First-principles data

At the PBEsol level, GaAlB2N4 in Amm2 (+2% uniaxial strain along [100], other dimensions held) shows a lowest optical phonon at the zone centre (negative if imaginary) of 197.1 cm⁻¹, a mean electronic relative permittivity of 5.191 and a long-wavelength refractive index (mean over directions) of 2.278. According to r²SCAN+D3(BJ), SnPb2Ge3 in I-4m2 (+1.5% biaxial strain in the (001) plane) has a density of states within about 0.2 eV of the Fermi level of 0.132 states/eV per atom. Measurements on MgO3Zn2 (alloy, P63mc) find a band gap of 3.99 eV (film, optical transmission). According to PBE+U, MgO3Zn2 in Imm2, #44 (biaxially strained by +1.6% in the (001) plane) has a computed smallest direct gap of 1.976 eV. According to PBE, an atomically thin sheet of Pt3Te2 (in-plane strain: +1%, biaxial) (remark: doubtful) has a density of states within about 0.2 eV of the Fermi level of 0.346 states/eV per atom. According to PBE, Co6MoSi6 in P6/mmm, #191 has a volume of 11.6 Å³/atom. At the PET-OMAD-S (machine-learned potential) level, TiNb2N3 in P-3m1 shows a bulk modulus of 288 GPa. At the r²SCAN level, Al2CoPt in Fm-3m, #225 (using the CoNiAl2 cell parameters) shows a computed band gap of 0.00 eV. Experimentally, Sn (I41/amd) has a volume of 27.06 Å³/atom (298 K, diffraction). According to PET-OMat-S (machine-learned potential), R8 Sn has a volume of 32.2 Å³/atom. In experiments on unstrained SiC (3C, F-43m), the smallest direct gap is 6.0 eV (298 K). At the PBE level, 24R-SiC in R3m (-1.2% biaxial strain in the (0001) plane) shows a computed smallest direct gap of 2.810 eV. At the PBEsol level, Al2B3GaN6 in Cm, #8 (+3% strain applied along the [100] axis) shows a longest distance from Ga to its first shell of neighbours of 1.912 Å and a mean transverse strain of -0.677 %. According to PBE+D3(BJ), FeSbS4 in Cm (+4.5% shear strain between [010] and [001]) has a net moment of 0.00 μB/atom. At the PBEsol level, NbTi2O6 in C222 shows a density of 2.505 g/cm³, a mean distance to the nearest neighbour of 1.836 Å, a lattice constant a of 5.785 Å, a lattice constant b of 10.14 Å, a lattice constant c of 6.434 Å and a mean distance from the Nb site to its 4 nearest neighbours of 1.859 Å. According to rVV10, AlBCS in P3m1, #156 has a computed band gap of 0.00 eV. According to LDA, AgAlMnPt in F-43m, #216 has a volume of 14.3 Å³/atom. As measured, MgSe (Fm-3m) has a bulk modulus of 62.8 GPa (powder, energy-dispersive X-ray diffraction under pressure). According to r²SCAN, zinc-blende MgSe in F-43m, #216 has a bulk modulus of 51 GPa. According to optB88-vdW, BrC2Y3 in P-3m1, #164 has a lowest optical phonon at the zone centre (negative if imaginary) of -52.39 cm⁻¹. At the GFN1-xTB (tight binding) level, CGeSi2 in P-4m2, #115 (+1.6% [110] uniaxial strain, lateral dimensions fixed) shows a density of states within about 0.2 eV of the Fermi level of 0.095 states/eV per atom, an energy relative to the unstrained cell of 2.373 meV/atom and a uniaxial stress, positive in tension of 3.002 GPa. According to PET-OMat-S (machine-learned potential), CoNi2Cu2 in R3m has a lowest optical phonon at the zone centre (negative if imaginary) of 74.66 cm⁻¹. According to PBE, Sn2SbI in P3m1 has an energy of formation of -0.17 eV/atom. At the PBE level, Fe2MnSi in R-3m, #166 (biaxially strained by +1.5% in the (11-20) plane) (remark: doubtful) shows a computed band gap of 0.00 eV. At the LDA level, Ga3AsSb2 in I-4m2 shows a bulk modulus of 60 GPa. According to PBE+U, B3Ga4Ni3O15 in P1, #1 has a lattice constant a of 7.195 Å, a lattice constant b of 7.227 Å and a lattice constant c of 7.245 Å. In experiments on unstrained CdF6Sn (R-3), the volume is 15.06 Å³/atom (diffraction). According to PBE, CdF6Sn in R-3, #148 (biaxially strained by +4.5% in the (0001) plane) has a volume of 18.0 Å³/atom. According to PET-OMat-S (machine-learned potential), Ge2HfSi in Pm, #6 (remark: doubtful) has a bulk modulus of 84 GPa.